Calculated properties

r2SCAN run on Ba₂Ta₈Nb₇O₃₂ [R3, No. 146] finished: net magnetization = 0.02 Bohr magnetons per atom
r2SCAN, with independent particles run on AuSi₂ [Pbca, No. 61] finished: film k at 365 nm = 3.88, n (film, λ = 365 nm) = 2.97
optB86b-vdW run on AgI [P63mc] finished: density = 6.15 g/cm³, energy above the convex hull of competing phases = -71 meV/atom; vs measured: AgI (iodargyrite, P63mc): density 5.69 g/cm³
r2SCAN with the gap of HSE06, with independent particles run on PbSc2Te3Se [Pnma] finished: film k at 365 nm = 2.39, n (film, λ = 365 nm) = 3.50
PBEsol run on WRe [P4/nmm, No. 129], (114) facet finished: work function = 4.64 eV
r2SCAN run on PbSc₂O₂ [I4/mmm, No. 139], (101) facet finished: γ_surf = 0.90 J/m2
r2SCAN, at 300 K with vibrations run on zinc-blende CdS [F4̄3m, No. 216] finished: V(300 K) from r2SCAN with phonon contributions = 25.51 Å³ per atom; vs measured: volume 24.81 Å³/atom (diffraction)
r2SCAN run on Ni₂V₈O₁₅ [C2/c, No. 15], (112) facet finished: γ_surf = 1.38 J/m2